Calculated properties

With r²SCAN, we obtain for the (11-20) facet of GeSrZn4 (space group P-6m2) a surface energy of 0.6 J/m².

Calculations on O4ScTa (space group I-4m2) with r²SCAN yield a theoretical density of 6.10 g/cc, an E_hull (compound itself excluded from the hull) of 31 meV per atom and an E_coh of 7.34 eV atom⁻¹.

With r2SCAN+rVV10, we obtain for B2F7NO (space group P21) a magnetic moment of 0.0 μB/atom.

With perturbation theory (r2SCAN+U), we obtain for O1-NiO2 (temperature: 600, bands: hse06, carriers: electrons, doping: 19) an ion-clamped dielectric constant passed to AMSET of 9.0.

With r2SCAN+rVV10, we obtain for the (021) facet of CuO4Pt3 (space group Cmmm) a WF of 5.9 eV.

Calculations on AsBiO3 (space group Pna21) (scheme: MBD-FI, parts: layers) with HSE06+MBD-FI (on r2SCAN+D4's structures) yield a HSE06+MBD-FI exfoliation energy of 16.2 meV Å⁻².

With r2SCAN, from the optical spectrum, we obtain for MgN4Ti3 (space group R-3m) an intraband plasma energy ħω_p of 3.73 eV.

With HSE, we obtain for Au2O4PRb (space group I-42d) a theoretical smallest direct band-gap energy E_g,dir of 4.59 eV.

With HSE, we obtain for BIr (space group F-43m) a theoretical smallest direct band-gap energy E_g,dir of 0.42 eV.

Calculations on the (110) facet of AlAs4GaGeHg (space group P222) with r²SCAN yield a surface energy of 0.6 J/m².

Calculations on BiHf2LaO7 (space group P3121) with r²SCAN yield a magnetic moment of 0.0 μB/atom.

Calculations on GdNaO6Ti2 (space group Cmcm) with r²SCAN yield a magnetic moment of 0.0 μB/atom.

Calculations on pyrochlore Ge2O7Y2 (temperature: 300) with r²SCAN yield a lattice thermal conductivity along the most conductive direction at room temperature (BTE, r2SCAN) of 7.62 W m⁻¹ K⁻¹, a directionally averaged lattice thermal conductivity κ_l at room temperature for a monoisotopic composition (Peierls–Boltzmann equation, r2SCAN) of 7.65 W m⁻¹ K⁻¹, a Γ_4ph/Γ_total of heat-carrying phonons at room temperature (r2SCAN, BTE) of 7.0 %, a phonon mean-free-path at a normalised accumulated thermal conductivity of 0.5 at room temperature (Peierls–Boltzmann equation, r²SCAN) of 50.2 nm, a lattice thermal conductivity along the a axis at room temperature from the Boltzmann transport equation with r2SCAN of 7.62 W m⁻¹ K⁻¹ and a lattice thermal conductivity along the b axis at room temperature (BTE, r2SCAN) of 7.62 W m⁻¹ K⁻¹.

Calculations on B6IrRe2 (space group Pmmn) with r²SCAN yield a theoretical density of 12.60 g/cc, an E_hull (compound itself excluded from the hull) of 53 meV per atom, an E_coh of 6.91 eV atom⁻¹ and a N(E_F) of 0.20 per eV per atom.

Calculations on SSeW (space group P-3m1) with HSE06+D3 yield a theoretical smallest direct band-gap energy E_g,dir of 2.29 eV, a theoretical band gap in the presence of spin-orbit coupling of 1.06 eV, a theoretical density of 9.16 g/cc and an E_hull (compound itself excluded from the hull) of 10 meV per atom. In experiments on SSeW (P3m1), the optical gap is 1.9 eV (film, 1 layer, 0 K, photoluminescence). In experiments on SSeW (alloy, P63/mmc), the optical gap is 1.77 eV (1 layer, micro-photoluminescence peak).

Calculations on SeTeW (space group P-6m2) (carriers: holes) with PBEsol, with HSE06's band energies yield an acoustic-phonon contribution to the hole resistivity, to the nearest 5% of 5 % and a hole density-of-states effective mass (HSE06 bands) of 0.56 m_e.

Calculations on AlCdCuHgTe4 (space group I-4) with r2SCAN+rVV10 yield a compression modulus of 50 GPa.

Calculations on pyrite-type MgTe2 (temperature: 300) with r2SCAN+rVV10 yield a phonon thermal conductivity along the c axis at room temperature from r2SCAN Boltzmann transport calculations of 4.38 W m⁻¹ K⁻¹.

With r²SCAN, we obtain for AlB2Co2 (space group Cmmm) an enthalpy of formation of -0.3 eV atom⁻¹.

Calculations on AlAsO4 (space group Cmmm) (wavelength: 589) with HSE yield a refractive index n at 589 nm from the HSE06 band structure of 1.87 and a HSE06 birefringence at 589 nm of 0.092.

Calculations on the (0001) facet of RuSb3Zr5 (space group P63/mcm) with r²SCAN yield a WF of 3.4 eV.

Calculations on Al3In4P7 (space group Imm2) with r²SCAN yield a theoretical density of 3.85 g/cc, an E_hull (compound itself excluded from the hull) of 10 meV per atom and an E_coh of 3.67 eV atom⁻¹.

Calculations on B2CTb (space group Pbam) with r²SCAN yield an enthalpy of formation of -0.6 eV atom⁻¹.

With r²SCAN, we obtain for the (210) facet of BiLiSe2 (space group P41212) a surface energy of 0.2 J/m².

With r²SCAN, we obtain for the (11-20) facet of Mo3V2 (space group R-3m) a surface energy of 3.0 J/m².

Calculations on CaN2Si (space group Pna21) with r²SCAN yield a theoretical density of 3.23 g/cc, an E_hull (compound itself excluded from the hull) of 21 meV per atom and an E_coh of 5.51 eV atom⁻¹.

Calculations on CoFe2 (space group P-3m1) with r²SCAN yield an average volume per atom of 11 Å^3/atom.

With r²SCAN, we obtain for the (100) facet of CaLa2Se4 (space group I-42d) (remark: may be polar) a surface energy of 0.9 J/m².

Calculations on InSe (space group Pnma) with r2SCAN+rVV10 yield an enthalpy of formation of -0.6 eV atom⁻¹. As measured, InSe (phase not stated) has a formation enthalpy of -118 kJ/mol (powder, 298.15 K, uncertainty 13 kJ/mol, auxiliary data not documented, oxygen combustion calorimetry).

With Meep, on r2SCAN with the gap of HSE06, we obtain for CaC2 (space group Pa-3) a wire-grid extinction ratio (ER) at λ = 193 nm of 37.2 dB and a WGP transmission T (λ = 193 nm) of 23 %.

With HSE, we obtain for ordered Mg0.8Cd0.2S (space group R-3m) a theoretical band gap of 2.9 eV.

Calculations on Al5CsMg5Te14Zn (space group P1) with r2SCAN, static, by perturbation theory yield a static powder SHG coefficient of 17.16 pm/V and a static-limit second-order nonlinear coefficient d for identical polarisations at the optimum orientation of 25.64 pm/V.